- beta-manganese dioxide (space group P42/mnm, #136): PBE max. atomic moment 2.22 μ_B, magnetisation μ_0M 0.00 T, E(lowest non-FM order) − E(FM) -106 meV per magnetic atom; vs experiment: ordered moment 2.34 μB (for Mn)
- NaPrTc2O6 (space group R32, #155): r2SCAN average volume per atom 12 Å^3/atom
- SmNi2Zn (space group Pmma, #51): PBE volumetric mass density 8.18 g/cm^3, energy relative to the most stable decomposition products -16 meV/atom, total DOS at the Fermi energy 0.77 per eV per atom
- SbBrO2F6 (space group P2/c, #13): r2SCAN+D4 enthalpy of formation -1.6 eV/atom
- Pb2MgF6 (space group I4/mmm, #139): HSE06 computed direct band gap 6.23 eV, volumetric mass density 7.42 g/cm^3
- AcTh2Pt3Sn3 (space group P63/mcm, #193): r2SCAN enthalpy of formation -1.0 eV/atom
- KMgP (space group P4/nmm, #129): r2SCAN enthalpy of formation -0.8 eV/atom
- vanadium monoxide (VO) (space group Cmc21, #36): r2SCAN+U+rVV10 volumetric mass density 5.58 g/cm^3, energy relative to the most stable decomposition products 28 meV/atom; vs experiment: VO (Fm-3m): density 5.758 g/cm³
- K2PdF4 (space group C2/m): r2SCANh magnetic moment 0.0 μ_B/atom
- K3Ac2Te4I (space group Cm): r2SCAN+rVV10 average volume per atom 45 Å^3/atom
- Na2AgSb (space group Cmcm, #63): HSE06 computed energy band gap 1.1 eV
- YCu5O8Cl (space group Immm, #71): r2SCAN volumetric mass density 4.99 g/cm^3, energy relative to the most stable decomposition products 85 meV/atom, E_coh per atom 4.34 eV/atom, total DOS at the Fermi energy 0.20 per eV per atom
- Na2PdGe (space group P63/mmc, #194): r2SCAN magnetic moment 0.0 μ_B/atom
- Li5AuI6 (space group P3m1): r2SCAN+rVV10 enthalpy of formation -1.1 eV/atom
- K2NiF4-type Rb2MgF4 (space group I4/mmm): HSE06 computed direct band gap 8.88 eV
- double perovskite Ba2YBiO6 (space group Fm-3m, #225): HSE06 computed direct band gap 3.86 eV